ZnCdSn2P3As (space group P1), +2% biaxial strain in the (001) plane, other dimensions held by MACE-MPA-0 (machine-learned potential) -> lowest optical phonon at the zone centre (negative if imaginary) 60.47 cm⁻¹
Zr₂RuPd (space group Fm3̄m) by r2SCAN -> lowest optical phonon at the zone centre (negative if imaginary) 104.1 cm⁻¹
BaNiSi2 (space group R3m) by PBEsol -> bulk modulus 80 GPa
CuAu-ordered copper indium disulfide (space group P4̄m2), under biaxial strain of +3% in the (110) plane by LC-ωPBE -> volume 21.0 Å³/atom; vs experiment: unstrained CuInS2 (I-42d): volume 21.04 Å³/atom (diffraction)
Cs2Te5 (space group C2/m) by LDA -> formation energy -0.58 eV/atom
Ti₃GaC (space group Pm3̄m) by PET-OMat-S (machine-learned potential) (remark: without LO-TO splitting) -> highest zone-center phonon frequency 702 cm-1
ScZrGa (space group P4/nmm) by SevenNet-l3i5 (machine-learned potential) (remark: doubtful: it relaxed to a cell whose proportions differ from the given one's by over 8%; without LO-TO splitting) -> highest zone-center phonon frequency 183 cm-1
Ti₃RuZn₄ (space group P4/mmm) by HSE06 -> volume 15.2 Å³/atom
MgMn₂Se₂Te (space group Imm2) by r2SCAN (remark: not the ground state) -> hole mass (harmonic mean over directions) 0.346 m_e, largest spin moment on one atom 4.522 μB
BaZnGa₂Al (space group I4̄m2), ε_[001] = +1%, uniaxial by r2SCAN -> lowest optical phonon at the zone centre (negative if imaginary) 75.86 cm⁻¹
YSF (space group P-6m2) by PBEsol (remark: without LO-TO splitting) -> highest zone-center phonon frequency 391 cm-1
BaSb₂Te₄ (space group R3̄m) by rVV10 -> formation energy -0.53 eV/atom
Ba₄RhAsBrCl (space group P2/m), ε_[010] = -1%, uniaxial by r2SCAN (remark: without LO-TO splitting) -> highest zone-center phonon frequency 155 cm-1
ScAsS₃Se (space group P1) by r2SCAN -> volume 25.1 Å³/atom
BaBiO₂I (space group I4mm) by HSE06 -> computed smallest direct gap 3.102 eV
HfPt₂ (space group I4/mmm) by TM -> volume 16.8 Å³/atom
Zn₂Si (space group Fm3̄m) by r2SCAN (remark: without LO-TO splitting) -> highest zone-center phonon frequency 243 cm-1
chalcopyrite silver gallium disulfide, ε_[001] = +1.5%, uniaxial by N12 -> static dielectric constant 9.3; vs experiment: unstrained AgGaS2 (I-42d): static permittivity 8.41 (average over crystal directions)
In2Ga3P4As (space group Imm2) by MVS (remark: doubtful) -> mean electron effective mass 0.39 m_e
NiAgCu₃ (space group Imm2), under biaxial strain of -3% in the (001) plane by PBEsol (remark: without LO-TO splitting) -> highest zone-center phonon frequency 276 cm-1
ScInN₂ (space group R3m), ε_[0001] = +0.75%, uniaxial by HSE06 -> computed band gap 2.20 eV
AgPCO (space group P2₁/m) by r²SCAN+D3(BJ) -> volume 19.1 Å³/atom
Ti₄Ni₄In₂BiSb (space group I4̄), under biaxial strain of -0.5% in the (001) plane by HSEsol -> computed band gap 0.58 eV
PbF4 (space group Fdd2), on the lattice of ZrF4 by PBEsol -> lowest optical phonon at the zone centre (negative if imaginary) 15.75 cm⁻¹, mean electronic relative permittivity 2.909, long-wavelength refractive index (mean over directions) 1.706
In₄AlP₃N₂ (space group Cm) by r2SCAN -> formation energy -0.29 eV/atom
VAu₃ (space group R3̄m) by PBEsol+DMFT -> largest lasting moment of a d shell in the paramagnet 3.312 μB, largest instantaneous moment of a d shell 3.473 μB
BaPdAlSi₂ (space group I4̄m2) by PBEsol -> lowest optical phonon at the zone centre (negative if imaginary) 69.77 cm⁻¹, resistivity from phonons at 300 K (in the basal plane) 21.25 μΩ cm, resistivity from phonons at 300 K (along c) 39.80 μΩ cm, electron-phonon coupling constant λ 0.348, electrons' mean free path at 300 K 8.851 nm
Rh₂PtCuAl₄ (space group R3̄m) by HSE06 -> elastic constant C33 337.2 GPa, elastic constant C44 60.88 GPa, Poisson's ratio (Hill average) 0.324, longitudinal speed of sound in a polycrystal 5.724 km/s, transverse speed of sound in a polycrystal 2.921 km/s, elastic Debye temperature 410.3 K
CdHg₂Te₃ (space group P3m1) by PBEsol -> lowest optical phonon at the zone centre (negative if imaginary) 20.03 cm⁻¹, mean lattice thermal conductivity at 300 K 1.863 W/(m K), lattice thermal conductivity across the c axis at 300 K 1.896 W/(m K), lattice thermal conductivity along the c axis at 300 K 1.798 W/(m K), mean lattice thermal conductivity at 300 K with a single isotope of each element 1.872 W/(m K)
Ta₂SiGe₃ (space group C2) by WC (remark: doubtful: it includes the strain energy of another functional's geometry) -> formation energy -0.27 eV/atom
BiGaO2S (space group P4mm) by LDA -> hole mass (harmonic mean over directions) 0.659 m_e, shear modulus (Hill average) 46.63 GPa, Young's modulus (Hill average) 123.2 GPa, elastic constant C11 195.2 GPa, elastic constant C12 130.8 GPa
Mg₂YSi₂ (space group P4/mmm), under biaxial strain of +1.6% in the (001) plane by HSE06 -> density of states within about 0.2 eV of the Fermi level 0.263 states/eV per atom, energy relative to the unstrained cell 5.493 meV/atom, mean in-plane stress, positive in tension 2.673 GPa